First-principles data

1. AgCo [R-3m, No. 166]: WC net magnetic moment 0.9 μB per atom
2. AlIn2Cu3O6 (1 0 0) surface [C2/m, No. 12], 14.1 Å film: DFT-PBEsol mean distance to the nearest neighbour 1.870 Å, distance between the film's outermost nuclei 13.49 Å, shortest distance between two atoms 1.784 Å
3. ScLaGe (1 0 0) surface [I4/mmm, No. 139], 6.5 Å film: PET-MAD-S 1.6 (machine-learned potential) surface energy 1.3 J/m²
4. NaTl-type CdLi (1 1 1) surface [Fd-3m, No. 227], 11.6 Å film: DFT-PBE work function 3.0 eV
5. CuScTe2 (11-20) surface [P3m1, No. 156], 8.5 Å film: RPBE (remark: doubtful: it includes the strain energy of another functional's geometry) surface energy 0.3 J/m²
6. ordered HgS0.6Se0.4 (11-20) surface [R3m, No. 160], 4.2 Å film: DFT-PBEsol ionization potential 5.4 eV
7. ordered Sn0.75Si0.25O2 [Cmmm, No. 65], nitrogen-for-oxygen substitution (next to 1 Si and 2 Sn), 1 in 16: SevenNet-l3i5 (machine-learned potential) substitution energy 4.6 eV
8. Cu2AgCo (11-20) surface [P-6m2, No. 187], 7.8 Å film: DFT-PBEsol mean distance to the nearest neighbour 2.433 Å, distance between the film's outermost nuclei 7.153 Å, shortest distance between two atoms 2.223 Å
9. Si3C5 [Cm, No. 8], freestanding sheet, 1 layer: rev-vdW-DF2 (remark: doubtful) electron affinity 4.3 eV
10. monoclinic Cu2GeS3 [Cc], (010) surface, 5.6 Å film: DFT (LDA) computed band gap 0.0 eV [measured: bulk Cu2GeS3 (Cc): band gap 1.59 eV (exciton photoluminescence)]
11. graphite (carbon) [P6_3/mmc, No. 194], freestanding sheet, 4 layers: DFT (LDA) work function 4.7 eV [measured: C (graphene monolayer, P63/mmc): work function 4.4 eV (monolayer, UPS)]
12. TiHfCSi (1 0 0) surface [Pmn2_1, No. 31], 7.6 Å film: DFT-r2SCAN (remark: doubtful: it includes the strain energy of another functional's geometry) surface energy 1.8 J/m²
13. MoVS3Se [P3m1]: PBE+D3(BJ) density of states within about 0.4 eV of the Fermi level 0.332 states/eV per atom, spin polarisation near the Fermi level -24.00 %, largest spin moment on one atom 0.683 μB
14. ZrHfCN (11-20) surface [R3m, No. 160], 4.9 Å film: DFT-PBEsol mean distance to the nearest neighbour 2.214 Å, distance between the film's outermost nuclei 3.291 Å, shortest distance between two atoms 2.177 Å
15. Hf2CN (10-10) surface [R-3m, No. 166], 4.6 Å film: DFT-PBEsol (remark: doubtful: it includes the strain energy of another functional's geometry) surface energy 3.8 J/m²
16. zirconium nitride [P6_3/mmc, No. 194], hafnium-for-zirconium substitution, 12.5% Hf: DFT-PBE density of states within about 0.4 eV of the Fermi level 0.265 states/eV per atom
17. CrOCl, Se substituting for Cl in a sheet, 12.5% Se: DFT-PBE computed widest gap near the Fermi level 0.296 eV, computed gap between filled and empty levels 0.144 eV
18. SnGeSTe (0 1 0) surface [Cm, No. 8], 6.3 Å film: PET-OMat-S (machine-learned potential) surface energy 0.3 J/m²
19. SnPbS2 [R-3m, No. 166]: PET-OMAD-S (machine-learned potential) volume 25 Å³ per atom
20. palladium monosilicide (0 0 1) surface [P2_13, No. 198], 7.3 Å film: DFT-PBE surface energy 0.6 J/m²
21. AgInS2 [P3m1], (11-20) surface, 4.1 Å film: DFT (LDA) (remark: doubtful: it includes the strain energy of another functional's geometry) surface energy 0.3 J/m²
22. InNiPdSb (1 0 0) surface [Pmn2_1, No. 31], 7.3 Å film: DFT-PBEsol density of states within about 0.2 eV of the Fermi level 0.440 states/eV per atom
23. CdLi4Na2Cl8 [I4/mmm, No. 139]: DFT-PBE computed widest gap near the Fermi level 4.161 eV, computed gap between filled and empty levels 4.161 eV
24. W2SeTe3 [P3m1], I substituting for Te (site 3 of 3), 1 in 12: PET-OMat-S (machine-learned potential) (remark: doubtful: it includes the strain energy of another functional's geometry) substitution energy 0.9 eV
25. ceria [I4_1/amd, No. 141]: DFT-PBEsol computed smallest direct gap 1.679 eV [measured: CeO2 (fluorite, Fm-3m): smallest direct gap 3.37 eV (powder, diffuse reflectance)]
26. rubidium carbonate (10-11) surface [P6_3/mcm, No. 193], 6.1 Å film: DFT-PBEsol computed band gap 2.5 eV
27. Zn2SrSb2 [P-3m1, No. 164], neutral hydrogen interstitial, 30-atom cell: DFT-PBEsol largest shift of a host atom 0.498 Å
28. YRu2Si2 [I4/mmm], (100) surface, 8.3 Å film: WC (remark: doubtful: the average over energy may be far from the value at the Fermi level itself, and can even change the other way) density of states within about 0.2 eV of the Fermi level 0.758 states/eV per atom
29. hafnium oxide, (100)-cut slab, about 10 Å thick: LAK ionization potential 7.6 eV
30. cadmium germanium nitride (11-20) surface [P3m1, No. 156], 6.6 Å film: PW91 ionization potential 5.1 eV
31. In2AlGaAs3Sb [Pm], neutral Sb-on-Al antisite, 32-atom cell: DFT-PBEsol mean outward shift of the defect site's first shell of neighbours 0.269 Å, largest shift of a host atom 0.345 Å
32. WNbSe3Te [P3m1, No. 156], bismuth-for-niobium substitution, 1 in 4: DFT-r2SCAN density of states within about 0.4 eV of the Fermi level 0.383 states/eV per atom